{"compound": "Al3B4N7", "space_group": "Cm", "system": "at 4 GPa", "method": "rVV10", "mean electron effective mass [m_e]": 0.58}
{"compound": "ZrTi3S8", "space_group": "Cmmm", "method": "GFN1-xTB (tight binding)", "remark": "doubtful: it relaxed to a cell whose proportions differ from the given one's by over 8%", "mean electron effective mass [m_e]": 3.73}
{"compound": "Pb5Hf4ZrO15", "space_group": "Cmm2", "method": "DFT (PBE)", "mean electron effective mass [m_e]": 0.33}
{"compound": "Ba3ZnP2S", "space_group": "P4/mmm", "method": "PBE+D3(BJ)", "mean electron effective mass [m_e]": 0.39}
{"compound": "SnSi7C8", "space_group": "Cm", "system": "+3% shear strain between [001] and [010]", "method": "GFN1-xTB (tight binding)", "mean electron effective mass [m_e]": 0.57}
{"compound": "CsKSnCl6", "space_group": "F-43m", "system": "-0.8% uniaxial strain along [001]", "method": "WC", "mean electron effective mass [m_e]": 0.61}
{"compound": "rutile SnO2", "space_group": "P42/mnm", "method": "r2SCAN meta-GGA", "mean electron effective mass [m_e]": 0.22, "experimental value": "electron mass = 0.3 m_e (density-of-states)"}
{"compound": "Li2MgSb2O7", "space_group": "I4/mmm", "system": "at 3 GPa", "method": "DFT (PBE)", "mean electron effective mass [m_e]": 0.37}
{"compound": "NaLiH2", "space_group": "P4/mmm", "system": "+2% biaxial strain in the (001) plane, other dimensions held", "method": "DFT (PBE)", "mean electron effective mass [m_e]": 0.47}
{"compound": "cubic SrTiO3", "method": "GLLB-SC", "mean electron effective mass [m_e]": 0.74, "experimental value": "electron mass = 1.5 mₑ (a cyclotron mass, at a low temperature, by quantum oscillations, on electron-doped single crystals)"}
{"compound": "NaZnHCl2", "space_group": "Pmmm", "system": "at 5 GPa", "method": "DFT (PBEsol)", "mean electron effective mass [m_e]": 0.72}
{"compound": "Ge3Si7", "space_group": "Cm", "system": "-1.2% uniaxial strain along [100]", "method": "GFN1-xTB (tight binding)", "remark": "doubtful: the gap is so narrow that the bands may be inverted", "mean electron effective mass [m_e]": 0.33}
{"compound": "Ba4Zn2AsPBi2", "space_group": "Cm", "system": "-1.5% biaxial strain in the (001) plane", "method": "DFT (PBE)", "mean electron effective mass [m_e]": 0.42}
{"compound": "GeSi2N4", "space_group": "Cc", "system": "-1% biaxial strain in the (001) plane", "method": "DFT (PBEsol)", "mean electron effective mass [m_e]": 0.58}
{"compound": "paraelectric LiNbO3", "method": "optB88-vdW", "mean electron effective mass [m_e]": 0.57}
{"compound": "GeO", "space_group": "Cmc2_1", "method": "rev-vdW-DF2", "mean electron effective mass [m_e]": 0.39}